Calculated properties

As substituting for Si (site 6 of 11) in SnSi11 in Pm (1 in 22) was studied in r2SCAN, where its cell length a equals 6.828 Å, its cell length b equals 3.913 Å, its c equals 9.547 Å, its average distance from the dopant site to its 4 nearest neighbors equals 2.463 Å and its ΔV/V (per-atom volumes) equals 0.207 %.
Within HSE06, the CaS2Y (11-20) surface in P6_3/mmc, #194 (9.7 Å film) is found to have a calculated band-gap energy of 0.00 eV.
ordered Ba0.5Sr0.5Cu3O4 in Immm, #71 was studied in r2SCAN (remark: doubtful), where its calculated band-gap energy equals 0.47 eV.
Within SG4, a neutral Sr interstitial in Sr2IrZn in R3m (28-atom cell) is found to have a density of states N(E) averaged over approximately EF ± 0.4 eV of 0.616 states/eV per atom.
Within LDA, ordered In0.75Ga0.25P in P-4m2, #115 is found to have a calculated widest gap in the density of states around EF of 0.509 eV and a calculated HOMO-LUMO gap of 0.509 eV. In experiments on In0.75Ga0.25P (P63mc), the band gap is 1.6 eV (nanostructure, 10 K, photoluminescence assigned to band-to-band emission).
Within rev-vdW-DF2, Zr substituting for Ca in SrCa3Rh in R-3m (1 in 21) is found to have a density of states N(E) averaged over approximately EF ± 0.4 eV of 0.741 states/eV per atom.
Within r2SCAN, Ga5LaNi2 in Immm, #71 is found to have a θD from the mean sound velocity of 353.0 K.
Within PBEsol, the Ag3GaMgZn (100) surface in P2_1/m, #11 (7.4 Å film) is found to have a specific surface energy of 1.03 J/m^2.
A free-standing 2D crystal of tantalum(IV) selenide in P-6m2, #187 (3 layers) was studied in LDA, where its density of states N(E) averaged over approximately EF ± 0.2 eV equals 0.827 states/eV per atom.
Within HISS, a free-standing 2D crystal of ordered WS1.5Te0.5 in P2/m, #10 (1 layer) is found to have a CBM effective mass of 0.41 m₀.
Within r2SCAN, a neutral Se-on-Ag antisite in NaAg3ZrSe4 in P-43m (36-atom cell) is found to have an average outward breathing displacement of the defect's nearest neighbours of 0.218 Å and a maximum displacement of a host atom from its unrelaxed position of 1.071 Å.
Mo substituting for Nb (12-fold site) in Nb5Te4 in I4/m (1 in 15) was studied in r2SCAN (remark: doubtful: the cells may differ in a second way, such as a distortion that only some of them made, so their differences needn't come from the stated change), where its cell length a equals 10.18 Å, its c equals 4.157 Å, its average distance from the dopant site to its 12 nearest neighbors equals 2.868 Å and its ΔV/V (per-atom volumes) equals 7.697 %.
Co substituting for Rh in CrRh2Pt in P4/mmm (1 in 16) was studied in r2SCAN (remark: doubtful), where its cell length a equals 3.810 Å, its c equals 3.822 Å, its average distance from the dopant site to its 12 nearest neighbors equals 2.682 Å and its ΔV/V (per-atom volumes) equals -0.307 %.
Within r2SCAN+SOC, Sn substituting for Sc in LaScTl2Se4 in P2/m (1 in 4) (remark: doubtful: it includes the strain energy of another functional's geometry) is found to have a ΔE_sub of 4.12 eV.
Within PBEsol, the Sn_Zr^0 defect in MoS8SnZr2 in C2/m, #12 (24-atom cell, from the pure elements) is found to have a formation energy E_f of 3.50 eV.
the Cd2PbSe4Zn (010) surface in Cm, #8 (10.6 Å film) was studied in PET-MAD-S 1.6 (machine-learned potential), where its specific surface energy equals 0.22 J/m^2.
Within r2SCAN, AlCo3Pt2 in P4/mmm, #123 is found to have an average volume per atom of 13.0 A^3/atom.
Within PET-OMat-S (machine-learned potential), Cs2HgSnTe4 in I-42m, #121 is found to have an elastic stiffness constant C44 of 3.04 GPa, a VRH Poisson's ratio of 0.322, a longitudinal sound speed in the polycrystalline material of 1.915 km/s, a polycrystalline transverse sound velocity of 0.981 km/s and a θD from the mean sound velocity of 93.87 K.
Within HSE06@PBE, a free-standing 2D crystal of 1T-SSeSn (5 layers) (remark: doubtful) is found to have an electron affinity (EA) of 5.97 eV.
the As2SSc6 (110) surface in C2/m, #12 (7.0 Å film) was studied in HSE06 (remark: doubtful: it includes the strain energy of another functional's geometry), where its specific surface energy equals 1.47 J/m^2.
Within SCAN, the V_Tl^0 defect in AgF6Na2Tl in R3, #146 (40-atom cell, from the pure elements) (remark: doubtful: it includes the strain energy of another functional's geometry) is found to have a formation energy E_f of 3.51 eV.
AuIn2Pd8 in C2/m, #12 was studied in PET-MAD-S 1.6 (machine-learned potential), where its ΔHf equals -0.35 eV atom⁻¹.
Within r2SCAN, the Sn_In defect (11-fold site) in In2Pd in C2/m, #12 (1 in 24) is found to have a density of states N(E) averaged over approximately EF ± 0.4 eV of 0.352 states/eV per atom.
the Au5Hf (010) surface in Cmmm, #65 (6.0 Å film) was studied in r2SCAN+SOC, where its density of states N(E) averaged over approximately EF ± 0.2 eV equals 0.736 states/eV per atom.